Simulation summary

We ran hybrid DFT (HSE06) on CsKLi₄AsP (space group Pmm2) and found that its mass per unit volume is 2.598 g/cm3, its average nearest-neighbor distance ⟨d_NN⟩ is 2.752 angstrom, its lattice parameter a is 4.399 angstrom, its b is 6.822 angstrom, its c-axis lattice parameter is 6.511 angstrom and its mean K-site bond distance (CN = 20) is 3.896 angstrom.
When SrZrPbO₅ (space group P1̄) is calculated with DFT (r2SCAN), the calculated E_g is 1.63 eV.
When TiPdGe (space group P-62m) (+1% uniaxial strain along [11-20]) is calculated with DFT-PBEsol, the frequency of the lowest Γ-point optical mode (negative values denote imaginary frequencies) is 84.06 cm⁻¹.
When ThCdNAs (space group R3̄m) is calculated with DFT (r2SCAN), the cell volume per atom is 20.9 Å^3/atom.
When Na₂SrSiO₄ (space group I4̄2m) is calculated with PBEsol+D3, the cell volume per atom is 12.8 Å^3/atom.
We ran DFT (r2SCAN) on La₂RhAu (space group R3m) and found that its phonon-limited in-plane resistivity ρ_ab at 300 K is 59.78 uOhm cm, its ρ_ph(300 K) along c is 68.87 uOhm cm, its total EPC strength λ is 0.407 and its electron mean free path at 300 K is 4.980 nm.
We ran PBEsol+SOC on Ca₂FeWO₆ (space group Fm3̄m) and found that its N(E) within ~0.2 eV of E_F is 0.184 states/eV per atom, its largest single-site spin moment (m_max) is 3.662 Bohr magnetons and its magnitude of the largest atomic orbital magnetic moment is 0.079 Bohr magnetons.
We ran DFT-PBEsol on La3Sn (space group I4/mmm) and found that its E_form is -0.49 eV per atom.
We ran hybrid DFT (HSE06) on Pd₃CuAg₂ (space group P3̄m1) and found that its polycrystalline P-wave velocity is 3.990 km/s, its polycrystalline shear wave velocity is 1.712 km/s and its elastic Debye temperature θ_D is 231.1 K.
When Pb₂GeSn (space group R3̄m) is calculated with hybrid DFT (HSE06) (remark: without LO-TO splitting), the highest Γ-point phonon frequency is 236 cm⁻¹.
We ran MS1 on PbGe₂Si₅ (space group P3m1) and found that its N(E) within ~0.2 eV of E_F is 0.172 states/eV per atom.
We ran optB88-vdW on ZnSb₂Te (space group R3m) and found that its E_form is -0.14 eV per atom.
We ran DFT-PBEsol on PtSTe (space group F4̄3m) and found that its frequency of the lowest Γ-point optical mode (negative values denote imaginary frequencies) is 62.19 cm⁻¹.
When zincblende zinc(II) sulfide (space group F4̄3m) ([001] axis strained uniaxially by -1%) is calculated with PBEsol+D3(BJ), the E_strain is 0.339 meV per atom and the axial stress under uniaxial loading (tensile positive) is -0.554 GPa.
When Cu₃Co₄Ge₂ (space group P3̄m1) is calculated with DFT-PBEsol, the cell volume per atom is 11.1 Å^3/atom.
When A15 Mo₃Al (space group Pm3̄n) is calculated with DFT (LDA), the calculated E_g is 0.00 eV. When it is measured, the band gap is 0 eV (a metal, no gap).
When TiRu₄Al₃ (space group P4/mmm) is calculated with DFT-PBEsol, the N(E) within ~0.2 eV of E_F is 0.697 states/eV per atom, the shear modulus (VRH average) is 109.5 GPa, the Hill-averaged Young's modulus is 282.4 GPa, the single-crystal elastic constant C11 is 381.7 GPa, the single-crystal elastic constant C12 is 131.4 GPa and the single-crystal elastic constant C13 is 160.0 GPa.
We ran vdW-DF on LiYAuTl (space group F-43m) and found that its shear modulus (VRH average) is 26.85 GPa, its Hill-averaged Young's modulus is 70.73 GPa, its single-crystal elastic constant C11 is 81.77 GPa, its single-crystal elastic constant C12 is 55.82 GPa, its single-crystal elastic constant C44 is 43.50 GPa and its ν (Hill average) is 0.317.
We ran DFT-PBEsol on Be₃MgCd₂Se₆ (space group C2) and found that its mean electronic dielectric constant ε_∞ is 6.469 and its directionally averaged long-wavelength refractive index is 2.543.
When ZrCu₂Sn (space group Fm3̄m) is calculated with hybrid DFT (HSE06) (remark: without LO-TO splitting), the highest Γ-point phonon frequency is 181 cm⁻¹.
We ran hybrid DFT (HSE06) on Ba₃Ag₂Cd₂As₄ (space group P3̄m1) and found that its calculated E_g (direct) is 0.358 eV, its directionally averaged hole effective mass (harmonic mean) is 0.109 m_e, its shear modulus (VRH average) is 31.52 GPa, its Hill-averaged Young's modulus is 77.76 GPa, its single-crystal elastic constant C11 is 103.6 GPa and its single-crystal elastic constant C12 is 30.51 GPa.
We ran DFT (r2SCAN) on Ta₂TiN₃ (space group Cm) and found that its mass per unit volume is 11.99 g/cm3, its average nearest-neighbor distance ⟨d_NN⟩ is 2.184 angstrom, its lattice parameter a is 7.577 angstrom, its b is 2.925 angstrom, its c-axis lattice parameter is 5.789 angstrom and its lattice angle β of the conventional cell is 102.8 degrees.
When ZnSc2InN (space group P4/mmm) (on the lattice of MgSc2InN) is calculated with DFT-PBEsol, the average nearest-neighbor distance ⟨d_NN⟩ is 2.368 angstrom and the mean Zn-site bond distance (CN = 2) is 2.168 angstrom.
We ran hybrid DFT (HSE06) on CsRbLi4BiSb (space group Pmm2) and found that its calculated E_g (direct) is 0.990 eV.
We ran DFT (LDA) on In3Ga2Al2P7 (space group I-4m2) and found that its calculated E_g (direct) is 1.122 eV.
We ran HSE06+D3(BJ) on Hf₃Se₄Te₂ (space group C2/m) ((100) biaxial strain, ε = -4.5%) and found that its cell volume per atom is 24.6 Å^3/atom.
When Ti₂Pt₂AlSb (space group I4̄2d) is calculated with DFT-PBEsol, the shear modulus (VRH average) is 62.77 GPa, the Hill-averaged Young's modulus is 165.4 GPa, the single-crystal elastic constant C11 is 216.8 GPa, the single-crystal elastic constant C12 is 120.3 GPa and the single-crystal elastic constant C13 is 117.6 GPa.
We ran hybrid DFT (HSE06) on LiRuF₆ (space group P312) ((0001) biaxial strain, ε = +2.4%) and found that its largest single-site spin moment (m_max) is 1.894 Bohr magnetons, its E_strain is 2.374 meV per atom and its half-trace of the in-plane stress tensor (compression negative) is 1.212 GPa.
When VHf₂NbC₄ (space group Pmmm) is calculated with DFT-PBEsol, the elastic Debye temperature θ_D is 654.8 K.
When EuMn₂Bi₂ (space group P3̄m1) is calculated with HSE12s (remark: not the ground state; without LO-TO splitting), the highest Γ-point phonon frequency is 161 cm⁻¹.
We ran DFT (r2SCAN) on Heusler ScNi₂Sn (space group Fm3̄m) and found that its cell volume per atom is 15.0 Å^3/atom. When it is measured, the volume is 15.10 Å³/atom (diffraction).
We ran hybrid DFT (HSE06) on VAgSi₂ (space group P4/mmm) and found that its N(E) within ~0.2 eV of E_F is 0.325 states/eV per atom.